Simulation summary

Crystal; Space group; System; Method; Remark; Result; expt.
Al3 Cu2 Hf3 Ir1(10-10) surface; P-62m; top layer Hf, then Cu; r2SCAN; -; work function Φ 3.49 eV; -
CuMg2GaS4; I-42m; interstitial H, in the growth that favours it most; r2SCAN with HSE06 band edges; -; "defect formation energy ΔH_D,q (q = +1, E_F = E_V) 0.61 eV; defect formation energy ΔH_D,q (q = 0, E_F = E_V) 2.15 eV; defect formation energy ΔH_D,q (q = -1, E_F = E_V) 3.74 eV"; -
Cd1 Cs1 Er1 Te3; Cmcm; Mg at the Er position; r2SCAN+rVV10 with HSE06 band edges; further charges may be stable; emission bandwidth at 300 K for electron capture by a center of charge 0 0.48 eV; -
α-PbO2-type tin(IV) oxide(010) surface; -; top layer 2 O, then Sn, from the bulk band edges; r2SCAN; -; ionization potential 7.91 eV; SnO2 (rutile, P42/mnm): ionisation energy = 8.5 eV
arsenopyrite-type rhodium diphosphide; P21/c; electron trapped by its own lattice distortion; r2SCAN; no self-trapped carrier was found; trapping energy 0.00 eV; -
MnInF3; P-1; (010) surface, ending in 2 F over Mn; r2SCAN+U+rVV10; -; calculated surface bandgap E_g 1.54 eV; -
Al3 Ni5(001) surface; Cmmm; top layer Ni3Al, then Ni2Al2; r2SCAN; -; work function Φ 4.72 eV; -
Co1 Pt1 Ti1 Zn1(100) surface; F-43m; top layer CoPt, then TiZn and, on the other side, top layer TiZn, then CoPt; r2SCAN; -; "surface energy γ̄ (mean of top and bottom surfaces) 2.49 J/m2; average tensile surface stress (τ_11 + τ_22)/2 2.8 N/m"; -
Ag1 Cd1 In1 S3; Cm; F at the S position, Wyckoff position 2a at (0.5, 0, 0.25), chemical potentials most favourable to the defect; r2SCAN+rVV10 with HSE06 band edges; -; E_form (E_F at midgap) 0.97 eV; -
Ag0.125Ge0.875S; Pnma; random solid solution; r2SCAN+rVV10; -; E_form -0.22 eV atom⁻¹; -
α-spodumene (LiAlSi2O6); -; P at the Si position, in the growth environment that most promotes this defect; r2SCAN with HSE06 band edges; -; "defect formation energy ΔH_D,q (q = +1, E_F = E_V) -3.34 eV; defect formation energy ΔH_D,q (q = 0, E_F = E_V) 3.04 eV; defect formation energy ΔH_D,q (q = -1, E_F = E_V) 8.12 eV"; -
F2 O3 Te2; P-1; S at the F position, Wyck. 2i, x/a = 0.18, y/b = 0.46, z/c = 0.71; DD-RSH-CAM; further charges may be stable; "trap level E_t − E_v (+3/+1) 2.19 eV; trap depth E_c − E_t (+3/+1) 3.64 eV; trap level E_t − E_v (+1/0) 2.52 eV; trap depth E_c − E_t (+1/0) 3.31 eV; trap level E_t − E_v (0/−1) 2.60 eV; trap depth E_c − E_t (0/−1) 3.24 eV"; -
wurtzite zinc monoxide; P63mc; S_i migration, q=+2; HSE06; -; barrier to migration along the (0 0 1) plane 1.14 eV; -
Ba2 Ga1 Te5 Y1; Cmc21; vacant Te site, Wyckoff position 4a at (0, 0.5, 0.92), chemical potentials most favourable to the defect; r2SCAN+rVV10 with HSE06 band edges; further charges may be stable; "defect formation energy ΔH_D,q (q = +2, E_F = E_V) 0.46 eV; defect formation energy ΔH_D,q (q = +1, E_F = E_V) 0.95 eV; defect formation energy ΔH_D,q (q = 0, E_F = E_V) 1.17 eV"; -
ZrCuSiAs-type LaZnAsO(101) surface; -; top layer La, then ZnO, from the bulk band edges; r2SCAN; -; CBM depth below vacuum 1.96 eV; -
Ga1 Mg1 Y1; P-62m; Ga–Mg antisite pair, charge: 0; r2SCAN; -; antisite pair formation energy (nearby sites) 1.18 eV; -
MgIn2F4; C2/c; (110) surface, ending in In over F, from the bulk band edges; HSE06; -; CBM depth below vacuum 2.40 eV; -
Ba1 O7 Si2 Zn2; Cmcm; Li at the Zn position, in the growth environment that most promotes this defect; r2SCAN with HSE06 band edges; further charges may be stable; "defect formation energy ΔH_D,q (q = 0, E_F = E_V) 1.74 eV; defect formation energy ΔH_D,q (q = -1, E_F = E_V) 3.19 eV"; -
orthorhombic zinc germanium dinitride; -; vacant N site, position 4a, x/a = 0.1, y/b = 0.14, z/c = 0.39; DD-RSH-CAM; further charges may be stable; "trap level E_t − E_v (+3/+1) 0.70 eV; trap depth E_c − E_t (+3/+1) 3.05 eV; trap level E_t − E_v (+1/0) 3.15 eV; trap depth E_c − E_t (+1/0) 0.61 eV; trap level E_t − E_v (0/−1) 3.57 eV; trap depth E_c − E_t (0/−1) 0.19 eV"; -
24R-carborundum; R3m; P at the Si position, Wyckoff position 3a at (0, 0, 0.46), chemical potentials most favourable to the defect; r2SCAN with HSE06 band edges; -; "defect formation energy ΔH_D,q (q = +1, E_F = E_V) -1.40 eV; defect formation energy ΔH_D,q (q = 0, E_F = E_V) 1.14 eV"; -
P2 Se6 Sn1; R3; -; r2SCAN+rVV10; -; "electron affinity of the monolayer 4.82 eV; monolayer thickness excluding van der Waals radii 3.46 Å; layer strain upon isolation from the bulk 0.2 %; bulk interlayer spacing 6.69 Å; min. interlayer contact length 3.86 Å"; -
Ba1 Pt2 S3; P41212; vacant S site, 8b site (0.17, 0.26, 0.75), under growth conditions most favorable to the defect; r2SCAN with HSE06 band edges; further charges may be stable; E_form (E_F at midgap) 1.67 eV; -
N12 P6 S1 Zn4; I-43m; N-on-S antisite, Δμ from equilibrium with the host's decomposition products; r2SCAN with HSE06 band edges; -; E_form (E_F at midgap) 2.04 eV; -
γ-trisilicon tetranitride(311) surface; -; top layer 2 N (out of 3 N), then N and, on the other side, top layer N (out of 3 N), then Si; r2SCAN; -; "surface energy γ̄ (mean of top and bottom surfaces) 3.26 J/m2; average tensile surface stress (τ_11 + τ_22)/2 0.7 N/m"; Si3N4 (phase not stated): mean surface energy = 1.8 J/m² (powder, clean, not oxidised)
Nb15 Ta1; Cmmm; neutral vacant Ta site, tantalum-rich environment; r2SCAN; -; E_f 2.72 eV; -
Mg1 N4 Ta2(100) surface; Cmcm; top layer 0.5 N (out of Mg1 N4 Ta2), then MgTa2N3.5 (out of Mg1 N4 Ta2) and Mg1 N4 Ta2, from the bulk band edges; r2SCAN; -; CBM depth below vacuum 5.46 eV; -
Cu2Ga2Te3S; C2; (110) surface, ending in Cu over Te, from the bulk band edges; r2SCAN+rVV10; -; CBM depth below vacuum 4.06 eV; -
Ba5 N6 Si2; P212121; native Si interstitial; r2SCAN with HSE06 band edges; -; "ZPL energy for electron capture by the +4 charge state 1.63 eV; Franck–Condon shift for electron capture at charge +4 1.06 eV"; -
C4H4BrN2NaO3; C2/c; vacant O site, Wyck. 8f, x/a = 0.15, y/b = 0.12, z/c = 0.37; HSE06; -; "trap level E_t − E_v (+1/0) 0.22 eV; trap depth E_c − E_t (+1/0) 4.25 eV; trap level E_t − E_v (0/−1) 4.17 eV; trap depth E_c − E_t (0/−1) 0.30 eV"; -
F4 K1 Mo1 Na1 O2(001) surface; P4/nmm; top layer O, then Na; r2SCAN; -; "position of filled surface states above the valence band edge 0.35 eV; directionally averaged tensile surface stress 0.2 N/m"; -
O25 Ta9 V1; I-4; vacant vanadium site; r2SCAN with HSE06 band edges; further charges may be stable; "unpaired electron count at charge +3 0.00; unpaired electron count at charge +2 1; unpaired electron count at charge -1 2; unpaired electron count at charge -5 0.00"; -
La1 Mg2 P3 Zn1(10-10) surface; P63/mmc; top layer Mg2P (out of Mg2ZnP3), then ZnP2 (out of Mg2ZnP3) and 2 La, from the bulk band edges; r2SCAN; -; CBM depth below vacuum 3.75 eV; -